Boltzmann equation in r²SCAN+rVV10 predicts that HgInAsSe in R3m has a share of the lattice thermal conductivity that is tunnelling between modes at 300 K by the Boltzmann equation in r2SCAN of 4.00 % and a mean width of the phonons, as a share of their frequency, at 300 K by the Boltzmann equation in r2SCAN of 4.40 %.
Boltzmann equation in r²SCAN+rVV10 predicts that AgGaSnS$_{4}$ in I$\bar{4}$ has a share of the lattice thermal conductivity that is tunnelling between modes at 300 K by the Boltzmann equation in r2SCAN of 2.48 %, a ratio of the lattice thermal conductivity in r2SCAN with dispersion forces at 300 K in the best direction to that in the worst of 1.03, a lattice thermal conductivity in r2SCAN with dispersion forces at 300 K in the worst direction of 2.56 W/(m K), a mean width of the phonons, as a share of their frequency, in r2SCAN with dispersion forces at 300 K of 1.5 % and a mean lattice thermal conductivity at 300 K by the Boltzmann equation in r2SCAN of 2.58 W/(m K).
Boltzmann equation in r²SCAN+rVV10 predicts that Sn2Te3 in R-3m has a share of the lattice thermal conductivity that is tunnelling between modes at 300 K by the Boltzmann equation in r2SCAN of 4.70 % and a mean width of the phonons, as a share of their frequency, in r2SCAN at 300 K of 2.1 %.
Boltzmann equation in r²SCAN predicts that ThOS in P4/nmm has a share of the lattice thermal conductivity that is tunnelling between modes at 300 K by the Boltzmann equation in r2SCAN of 1.24 %, a ratio of the best direction's lattice thermal conductivity to the worst's at 300 K by the Boltzmann equation in r2SCAN of 1.72, a lattice thermal conductivity in its worst direction at 300 K by the Boltzmann equation in r2SCAN of 6.84 W/(m K), a mean width of the phonons, as a share of their frequency, in r2SCAN at 300 K of 1.4 % and a mean lattice thermal conductivity in r2SCAN at 300 K of 10.14 W/(m K).
Boltzmann equation in r²SCAN gives jadeite (NaAlSi$_{2}$O$_{6}$) a share of the lattice thermal conductivity that is tunnelling between modes at 300 K by the Boltzmann equation in r2SCAN of 6.00 %, a ratio of the best direction's lattice thermal conductivity to the worst's at 300 K by the Boltzmann equation in r2SCAN of 1.49, a lattice thermal conductivity in its worst direction at 300 K by the Boltzmann equation in r2SCAN of 8.26 W/(m K), a mean width of the phonons, as a share of their frequency, in r2SCAN at 300 K of 1.3 % and a mean lattice thermal conductivity in r2SCAN at 300 K of 9.62 W/(m K). When it is measured, the thermal conductivity is 5.6 W/(m K) (jadeite, 298 K, average of literature measurements, mostly 20-35 C).
Boltzmann equation in r²SCAN gives ThNCl in P4/nmm a share of the lattice thermal conductivity that is tunnelling between modes at 300 K by the Boltzmann equation in r2SCAN of 1.71 %, a ratio of the best direction's lattice thermal conductivity to the worst's at 300 K by the Boltzmann equation in r2SCAN of 6.04, a lattice thermal conductivity in its worst direction at 300 K by the Boltzmann equation in r2SCAN of 1.82 W/(m K), a mean width of the phonons, as a share of their frequency, at 300 K by the Boltzmann equation in r2SCAN of 1.63 % and a mean lattice thermal conductivity in r2SCAN at 300 K of 7.95 W/(m K).
Boltzmann equation in r²SCAN predicts that KY(TeO$_{3}$)$_{2}$ in Pnma has a share of the lattice thermal conductivity that is tunnelling between modes at 300 K by the Boltzmann equation in r2SCAN of 44.11 %, a ratio of the best direction's lattice thermal conductivity to the worst's at 300 K by the Boltzmann equation in r2SCAN of 2.19, a lattice thermal conductivity in r2SCAN at 300 K in the worst direction of 0.613 W/(m K), a mean width of the phonons, as a share of their frequency, at 300 K by the Boltzmann equation in r2SCAN of 7.37 % and a mean lattice thermal conductivity at 300 K by the Boltzmann equation in r2SCAN of 0.89 W/(m K).
Boltzmann equation in r²SCAN gives CdAl4As4S in R3m a share of the lattice thermal conductivity that is tunnelling between modes at 300 K by the Boltzmann equation in r2SCAN of 0.48 %, a ratio of the best direction's lattice thermal conductivity to the worst's at 300 K by the Boltzmann equation in r2SCAN of 2.99, a lattice thermal conductivity in its worst direction at 300 K by the Boltzmann equation in r2SCAN of 8.52 W/(m K), a mean width of the phonons, as a share of their frequency, at 300 K by the Boltzmann equation in r2SCAN of 0.54 % and a mean lattice thermal conductivity in r2SCAN at 300 K of 19.8 W/(m K).
Boltzmann equation in r²SCAN predicts that Mg2ZnAs2 in P3m1 has a share of the lattice thermal conductivity that is tunnelling between modes at 300 K by the Boltzmann equation in r2SCAN of 11.95 %, a ratio of the best direction's lattice thermal conductivity to the worst's at 300 K by the Boltzmann equation in r2SCAN of 1.73, a lattice thermal conductivity in its worst direction at 300 K by the Boltzmann equation in r2SCAN of 1.20 W/(m K), a mean width of the phonons, as a share of their frequency, at 300 K by the Boltzmann equation in r2SCAN of 4.11 % and a mean lattice thermal conductivity in r2SCAN at 300 K of 1.8 W/(m K).
Boltzmann equation in r²SCAN gives ordered Ge$_{0.5}$Si$_{0.5}$O$_{2}$ in I$\bar{4}$ a share of the lattice thermal conductivity that is tunnelling between modes at 300 K by the Boltzmann equation in r2SCAN of 2.00 %, a ratio of the best direction's lattice thermal conductivity to the worst's at 300 K by the Boltzmann equation in r2SCAN of 1.50, a lattice thermal conductivity in its worst direction at 300 K by the Boltzmann equation in r2SCAN of 8.98 W/(m K), a mean width of the phonons, as a share of their frequency, at 300 K by the Boltzmann equation in r2SCAN of 1.70 %, a mean lattice thermal conductivity at 300 K by the Boltzmann equation in r2SCAN of 12.00 W/(m K) and a mean lattice thermal conductivity in r2SCAN at 300 K in grains of 20 nm of 5.62 W/(m K).
Boltzmann equation in r²SCAN predicts that SrYScTe$_{4}$ in P2/m has a share of the lattice thermal conductivity that is tunnelling between modes at 300 K by the Boltzmann equation in r2SCAN of 3.88 %, a ratio of the best direction's lattice thermal conductivity to the worst's at 300 K by the Boltzmann equation in r2SCAN of 1.95, a lattice thermal conductivity in its worst direction at 300 K by the Boltzmann equation in r2SCAN of 1.70 W/(m K), a mean width of the phonons, as a share of their frequency, at 300 K by the Boltzmann equation in r2SCAN of 1.73 % and a mean lattice thermal conductivity in r2SCAN at 300 K of 2.72 W/(m K).
Boltzmann equation in r²SCAN predicts that monoclinic AlNbO$_{4}$ has a share of the lattice thermal conductivity that is tunnelling between modes at 300 K by the Boltzmann equation in r2SCAN of 2.35 %, a ratio of the best direction's lattice thermal conductivity to the worst's at 300 K by the Boltzmann equation in r2SCAN of 1.44, a lattice thermal conductivity in r2SCAN at 300 K in the worst direction of 14.72 W/(m K), a mean width of the phonons, as a share of their frequency, at 300 K by the Boltzmann equation in r2SCAN of 1.32 % and a mean lattice thermal conductivity at 300 K by the Boltzmann equation in r2SCAN of 17.06 W/(m K). When it is measured, the thermal conductivity is 2 W/(m K) (polycrystal, 90.6% dense, 298 K, laser flash with DSC heat capacity).
Boltzmann equation in r²SCAN gives CuZn2AlTe4 in I-42m a share of the lattice thermal conductivity that is tunnelling between modes at 300 K by the Boltzmann equation in r2SCAN of 0.90 %, a ratio of the best direction's lattice thermal conductivity to the worst's at 300 K by the Boltzmann equation in r2SCAN of 1.01, a lattice thermal conductivity in its worst direction at 300 K by the Boltzmann equation in r2SCAN of 11.22 W/(m K), a mean width of the phonons, as a share of their frequency, in r2SCAN at 300 K of 1.0 % and a mean lattice thermal conductivity at 300 K by the Boltzmann equation in r2SCAN of 11.30 W/(m K).
Boltzmann equation in r²SCAN predicts that GaF3 in R-3c has a share of the lattice thermal conductivity that is tunnelling between modes at 300 K by the Boltzmann equation in r2SCAN of 3.65 %, a ratio of the best direction's lattice thermal conductivity to the worst's at 300 K by the Boltzmann equation in r2SCAN of 1.53, a lattice thermal conductivity in its worst direction at 300 K by the Boltzmann equation in r2SCAN of 10.00 W/(m K), a mean width of the phonons, as a share of their frequency, at 300 K by the Boltzmann equation in r2SCAN of 1.90 % and a mean lattice thermal conductivity in r2SCAN at 300 K of 11.78 W/(m K).
Boltzmann equation in r²SCAN gives Al4SiO8 in C2/m a share of the lattice thermal conductivity that is tunnelling between modes at 300 K by the Boltzmann equation in r2SCAN of 1.99 %, a ratio of the best direction's lattice thermal conductivity to the worst's at 300 K by the Boltzmann equation in r2SCAN of 2.42, a lattice thermal conductivity in its worst direction at 300 K by the Boltzmann equation in r2SCAN of 17.15 W/(m K), a mean width of the phonons, as a share of their frequency, at 300 K by the Boltzmann equation in r2SCAN of 1.02 % and a mean lattice thermal conductivity in r2SCAN at 300 K of 27.78 W/(m K).
Boltzmann equation in r²SCAN+rVV10 gives KAlSb$_{4}$ in Pnma a share of the lattice thermal conductivity that is tunnelling between modes at 300 K by the Boltzmann equation in r2SCAN of 5.00 %, a ratio of the best direction's lattice thermal conductivity to the worst's at 300 K by the Boltzmann equation in r2SCAN of 4.17, a lattice thermal conductivity in its worst direction at 300 K by the Boltzmann equation in r2SCAN of 0.79 W/(m K), a mean width of the phonons, as a share of their frequency, at 300 K by the Boltzmann equation in r2SCAN of 1.40 % and a mean lattice thermal conductivity at 300 K by the Boltzmann equation in r2SCAN of 1.64 W/(m K).
Boltzmann equation in r²SCAN+rVV10 gives spinel Tm$_{2}$MgSe$_{4}$ a share of the lattice thermal conductivity that is tunnelling between modes at 300 K by the Boltzmann equation in r2SCAN of 3.53 %, a ratio of the best direction's lattice thermal conductivity to the worst's at 300 K by the Boltzmann equation in r2SCAN of 1.00, a lattice thermal conductivity in its worst direction at 300 K by the Boltzmann equation in r2SCAN of 5.44 W/(m K), a mean width of the phonons, as a share of their frequency, at 300 K by the Boltzmann equation in r2SCAN of 1.23 % and a mean lattice thermal conductivity in r2SCAN with dispersion forces at 300 K of 5.44 W/(m K).
Boltzmann equation in r²SCAN gives BaMn$_{2}$P$_{2}$ in I4/mmm a share of the lattice thermal conductivity that is tunnelling between modes at 300 K by the Boltzmann equation in r2SCAN of 1.12 % and a mean width of the phonons, as a share of their frequency, in r2SCAN at 300 K of 1.0 %.
Boltzmann equation in r²SCAN predicts that TiSn2O6 in P42/mnm has a share of the lattice thermal conductivity that is tunnelling between modes at 300 K by the Boltzmann equation in r2SCAN of 3.00 %, a ratio of the best direction's lattice thermal conductivity to the worst's at 300 K by the Boltzmann equation in r2SCAN of 1.19, a lattice thermal conductivity in its worst direction at 300 K by the Boltzmann equation in r2SCAN of 17.65 W/(m K), a mean width of the phonons, as a share of their frequency, at 300 K by the Boltzmann equation in r2SCAN of 1.40 % and a mean lattice thermal conductivity in r2SCAN at 300 K of 18.8 W/(m K).
Boltzmann equation in r²SCAN gives double perovskite Ca$_{2}$AlTaO$_{6}$ a share of the lattice thermal conductivity that is tunnelling between modes at 300 K by the Boltzmann equation in r2SCAN of 9.40 %, a ratio of the best direction's lattice thermal conductivity to the worst's at 300 K by the Boltzmann equation in r2SCAN of 1.11, a lattice thermal conductivity in its worst direction at 300 K by the Boltzmann equation in r2SCAN of 6.18 W/(m K), a mean width of the phonons, as a share of their frequency, at 300 K by the Boltzmann equation in r2SCAN of 1.82 % and a mean lattice thermal conductivity in r2SCAN at 300 K of 6.47 W/(m K).
Boltzmann equation in r²SCAN predicts that Gd$_{3}$MgO in Pm$\bar{3}$m has a share of the lattice thermal conductivity that is tunnelling between modes at 300 K by the Boltzmann equation in r2SCAN of 1.11 % and a mean width of the phonons, as a share of their frequency, at 300 K by the Boltzmann equation in r2SCAN of 1.12 %.
Boltzmann equation in r²SCAN predicts that Lu$_{2}$O$_{2}$(O$_{2}$) in C2/m has a share of the lattice thermal conductivity that is tunnelling between modes at 300 K by the Boltzmann equation in r2SCAN of 0.75 %, a ratio of the best direction's lattice thermal conductivity to the worst's at 300 K by the Boltzmann equation in r2SCAN of 1.25, a lattice thermal conductivity in r2SCAN at 300 K in the worst direction of 18.1 W/(m K), a mean width of the phonons, as a share of their frequency, at 300 K by the Boltzmann equation in r2SCAN of 1.12 % and a mean lattice thermal conductivity at 300 K by the Boltzmann equation in r2SCAN of 20.81 W/(m K).
Boltzmann equation in r²SCAN+rVV10 gives Cd2Ge2Sb3P in C2 a share of the lattice thermal conductivity that is tunnelling between modes at 300 K by the Boltzmann equation in r2SCAN of 1.30 %, a ratio of the best direction's lattice thermal conductivity to the worst's at 300 K by the Boltzmann equation in r2SCAN of 1.14, a lattice thermal conductivity in its worst direction at 300 K by the Boltzmann equation in r2SCAN of 3.88 W/(m K), a mean width of the phonons, as a share of their frequency, at 300 K by the Boltzmann equation in r2SCAN of 1.34 % and a mean lattice thermal conductivity in r2SCAN with dispersion forces at 300 K of 4.16 W/(m K).
Boltzmann equation in r²SCAN+rVV10 predicts that CaPb$_{2}$O$_{3}$ in Pnma has a share of the lattice thermal conductivity that is tunnelling between modes at 300 K by the Boltzmann equation in r2SCAN of 4.09 %, a ratio of the best direction's lattice thermal conductivity to the worst's at 300 K by the Boltzmann equation in r2SCAN of 4.63, a lattice thermal conductivity in its worst direction at 300 K by the Boltzmann equation in r2SCAN of 1.41 W/(m K), a mean width of the phonons, as a share of their frequency, at 300 K by the Boltzmann equation in r2SCAN of 2.62 % and a mean lattice thermal conductivity in r2SCAN with dispersion forces at 300 K of 3.89 W/(m K).